| compound | space group | case | experimental value | functional | remark | result |
|---|---|---|---|---|---|---|
| vysotskite (PdS) | - | substitutional osmium impurity at the palladium site | - | r2SCAN, against HSE06's band edges | - | position of the defect's donor level below E_CBM 0.41 eV; trap depth of the deepest defect level, relative to the nearest band edge 0.41 eV |
| LiTaO2 | P63/mmc, No. 194 | - | - | r2SCAN with spin-orbit coupling | - | relative weight of the Rashba component in the r2SCAN conduction-band-edge spin texture 0.00 %; valley splitting energy at the top of the valence band with the r2SCAN meta-GGA 0.000 meV |
| ThOSe (001) | P4/nmm, No. 129 | - | - | r2SCAN+rVV10 | - | CBM depth below vacuum (semi-local functional) 5.03 eV; semilocal IP 6.20 eV |
| Mn5Fe | Cmmm, No. 65 | - | - | r²SCAN | - | volume per atom 13.4 Å³ per atom |
| ordered Mg0.5Zn0.5 (011) | Pmma, No. 51 | - | - | r²SCAN | perhaps lowered by a distortion | surface energy γ 0.81 J m-2 |
| SrHgSiSe4 | Ama2, No. 40 | substitutional arsenic impurity at the selenium site | - | the study of a defect in HSE06 (with r2SCAN+rVV10's lattice and size correction) | - | EC − ED (HSE06) 1.88 eV; defect acceptor charge transition level (CTL) relative to EV from the HSE06 hybrid functional 0.74 eV; HSE06 trap depth of the deepest defect level, relative to the nearest band edge 0.74 eV |
| AgCd2GaS4 | I-42m, No. 121 | - | AgCd2GaS4 (Pmn21): volume 23.30 Å³/atom (293 K, diffraction) | r²SCAN | - | volume per atom 23.4 Å³ per atom |
| Hf2ZrIrN | Cmcm | - | - | r²SCAN | - | modulus of rigidity 92 GPa; Young's modulus 238 GPa |
| Sr2Ca2NF5 | Immm, No. 71 | - | - | r2SCAN+rVV10 | - | modulus of rigidity 35 GPa; Young's modulus 90 GPa |
| Ca2MnZrO6 | P21/c, No. 14 | - | - | r2SCAN+U | - | E_form -3.12 eV per atom |
| Na2LiAlP2 | Cmce, No. 64 | - | - | HSE06 | - | calculated VBM–CBM gap 2.61 eV |
| ZnSnF4 | P-1, No. 2 | - | - | r2SCAN+rVV10 | - | modulus of rigidity 30 GPa; Young's modulus 74 GPa |
| TlSnBr2F | Imm2 | (010) surface | - | HSE06, as a correction to r2SCAN+rVV10 | - | ionization energy (HSE06) 6.90 eV; hybrid-functional (HSE06) electron affinity at the most stable facet 3.30 eV |
| Ca2Ti3O8 | C2/m, No. 12 | - | - | r²SCAN | - | optical dielectric constant entering the Fröhlich polaron model 4.45; static relative permittivity εs entering the polaron model 44.1; mean longitudinal optical phonon energy ħω_LO 76 meV |
| FeGa2Al6 | P4/nbm, No. 125 | - | - | r²SCAN | - | largest atomic magnetic moment 1.17 μ_B; spontaneous magnetization 0.00 T; magnitude of the spin polarisation of the Fermi-level density of states 0.00 %; FM stabilisation energy against the most favourable competing order -30 meV per magnetic atom |
| SrAl5 | P6/mmm, No. 191 | - | - | r2SCAN+rVV10 | - | E_form -0.15 eV per atom |